Simulation summary

r²SCAN gives SrCdGe2O6 in R3 a hole effective mass in the heaviest direction of 10.75 m₀, a separation ΔE between the top valence band and the next lower band at the hole band edge of 0.30 eV, a closest approach in energy of the next band to the lowest conduction band in the vicinity of the CBM of 3.89 eV and a minimum splitting between the top two valence bands near the VBM of 0.04 eV. PET-OMat, anharmonic (SCPH), static frequency at 300 K (on a structure that the potential relaxed and DFT didn't) gives TlInI2 in Fm-3m (temperature: 300) a lowest static optical phonon frequency at Γ (SCPH, ML potential, 300 K) of 17 1/cm. r2SCAN+rVV10 gives Li3NbS4 in Pm-3m an E_form of -1.11 eV per atom. HSE06 with spin-orbit coupling predicts that BaTlP in P63/mmc has a HSE06+SOC band gap of 0.03 eV and an E_inv (HSE06, negative for inverted bands) of -1.07 eV. r²SCAN predicts that orthorhombic distrontium silicide has an average volume per atom of 33.4 Å³/atom. When it is measured, the volume is 33.35 Å³/atom (diffraction). a learned potential, harmonic, on a structure that the potential relaxed and DFT didn't predicts that Na3Li4Zn3Cl13 in P63 has a frequency of the softest zone-centre optic mode with a machine-learning interatomic potential (negative when imaginary) of 35 1/cm, a MLIP highest zone-center phonon frequency without the non-analytical correction of 445 1/cm, a lowest cell-doubling zone-boundary phonon frequency (MLIP, imaginary modes shown as negative) of 21 1/cm, an imaginary soft-mode frequency from an ML potential (most negative value, 0 if none) of 0 1/cm, a maximum phonon frequency (machine-learning potential) of 462 1/cm and a mean phonon frequency ⟨ω⟩ (MLIP) of 184 1/cm. vdW-DF-cx gives Tl2SnF4 in Fmm2 a calculated density of 7.05 g/cc and an energy above the convex hull of competing phases of 59 meV per atom. HSE gives Sr3SnSeS3 in Cm an average volume per atom of 28.2 Å³/atom. G0W0 with spin-orbit coupling predicts that NaSrBiF6 in P-3 has a calculated E_g of 7.54 eV. r²SCAN predicts that MgPt2Si in P-6m2 has a calculated density of 10.92 g/cc, a cohesive energy of 5.08 eV per atom and a total density of states (TDOS) at E_F of 0.261 per eV per atom. r²SCAN gives ZnBe3Te4 in P-43m an average volume per atom of 24.1 Å³/atom. r2SCAN, from the optical spectrum gives KMo3S3 in P63/m a free-carrier plasma energy of 1.83 eV. r²SCAN gives ordered Cs0.5Na0.5O in P63/mmc (remark: without LO-TO splitting) a top zone-centre optical mode of 817 1/cm. r2SCAN+rVV10 predicts that NaCl-type lanthanum phosphide has a calculated E_g of 0.00 eV. HSE gives Ca2BiAlO6 in R-3 a calculated E_g of 3.26 eV. PBEsol, of the electrons alone, at long wavelengths gives TlCuThTe3 in Cmcm a refraction index of 3.404 and a birefringence Δn of 0.354. GGA-PBEsol gives L12 PdPt3 a logarithmic average phonon frequency ω_log of 12.2 meV, a λ_L (clean limit) of 30 nm, an intrinsic coherence length ξ_0 of 1302 nm and an electron–phonon coupling constant times mean square phonon energy of 83 meV². rev-vdW-DF2 predicts that Lu2AsBr2 in P-3m1 has a magnetic moment of 0.00 Bohr magnetons per atom. Boltzmann equation in r2SCAN predicts that K2ZnTe2 in Ibam (temperature: 300) has an average κ_L at 300 K (BTE, r2SCAN) of 0.96 W/(m·K), a lattice thermal conductivity along the least conductive direction at 300 K (BTE, r2SCAN) of 0.67 W/(m·K), an anisotropy factor κ_lat(max)/κ_lat(min) at T = 300 K from the BTE with the r2SCAN meta-GGA of 2.09, an average frequency-normalised phonon broadening at 300 K at the r2SCAN level of 3.5 % and a relative coherence contribution to the lattice thermal conductivity at 300 K (r2SCAN) of 9 %. HSE06+D3 gives CaMgSbBr in P-3m1 a calculated smallest direct band-gap energy E_g,dir of 2.98 eV and a calculated density of 3.84 g/cc. r2SCAN+rVV10 predicts that ScOF in Pmmn has an average volume per atom of 11.5 Å³/atom. Measurements on ScOF (P21/c) find a volume of 11.46 Å³/atom (diffraction). r²SCAN gives Mg3In2O6 in C2/m a m_e* of 0.31 m₀. HSE gives Cs2CrSnCl6 in I4/mmm a max. atomic moment of 3.48 μ_B, a μ_0M_s of 0.15 T and an energy of the lowest non-ferromagnetic order relative to the ferromagnetic state of -1 meV per magnetic atom. r2SCAN+rVV10 gives Te7O12F4 in P1 a total (electronic + ionic) dielectric constant of 11.1.